First-principles data

Y2ZnAl in P4/mmm | PBEsol | ΔEf -0.41 eV/atom
Ag3PO4 in I-42m | SevenNet-0 (machine-learned potential) | ΔEf -1.10 eV/atom; vs experimental value: Ag3PO4 (P-43n): formation enthalpy -988.31 kJ/mol, or -1.2804 eV/atom
CaPt2GaGe in No. 107 | SG4 | ΔEf -0.77 eV/atom
InGa2B2P5 in No. 160 | r²SCAN+D3(BJ) (remark: doubtful: it includes the strain energy of another functional's geometry) | ΔEf -0.14 eV/atom
HfZnNi in I4mm | PBEsol | ΔEf -0.29 eV/atom
Ba4ZnCd3Sn4 in No. 44 | SOGGA (remark: doubtful: it includes the strain energy of another functional's geometry) | ΔEf -0.54 eV/atom
LuSeO3F in No. 11 | r²SCAN+rVV10 | ΔEf -2.58 eV/atom
MgSnF6 in No. 225 | PBEsol | ΔEf -2.91 eV/atom
K3VS2Se2 in No. 35 | SevenNet-0 (machine-learned potential) | ΔEf -1.08 eV/atom
Sc3Ni2Zn in No. 123 | PET-OMat-S (machine-learned potential) | ΔEf -0.46 eV/atom
GaInS2 in No. 160 | PET-OMAD-S (machine-learned potential) | ΔEf -0.42 eV/atom
TaCo2Cu in No. 123 | LDA | ΔEf -0.20 eV/atom
ZrTaSi in No. 189 | OFR2 (remark: doubtful: it includes the strain energy of another functional's geometry) | ΔEf -0.65 eV/atom
Cd2HgZn3O6 in No. 156 | MS2 (remark: doubtful: it includes the strain energy of another functional's geometry) | ΔEf -1.06 eV/atom
CaAg2S2 in No. 139 | WC | ΔEf -0.75 eV/atom
CuInS2 in No. 160 | PBEsol | ΔEf -0.45 eV/atom; vs experimental value: CuInS2 (I-42d): formation enthalpy -222 kJ/mol (give or take 0.034, from 902 to 1,110 K, by Knudsen-cell mass spectrometry)
Bi4S4I3Cl in No. 156 | vdW-DF3-opt2 (remark: doubtful: it includes the strain energy of another functional's geometry) | ΔEf -0.66 eV/atom
LaHfNO2 in No. 24 | r2SCAN | ΔEf -3.11 eV/atom
SnTa2S4Se2 in No. 12 | r²SCAN+D3(BJ) | ΔEf -0.88 eV/atom
W2Mo2Ru3Pt in No. 35 | r2SCAN | ΔEf -0.04 eV/atom
NaLa2CsTe4 in No. 10 | vdW-DF3-opt2 | ΔEf -1.44 eV/atom
SiGe8C in R3m | r2SCAN | ΔEf 0.27 eV/atom
CsCuS in Cmcm | r2SCAN | ΔEf -0.92 eV/atom
TaCoAl in Imma | GAM | ΔEf -0.34 eV/atom